First-principles data

O12PbSnSr8 (No. 148)
functional: mBJ
50th-percentile optical transition energy: 9.565 eV

LiReO4 (I41cd)
functional: hybrid DFT (HSE06)
average volume per atom: 15.2 Å³ per atom
measured: LiReO4 (P-1): volume = 14.47 Å³/atom (diffraction)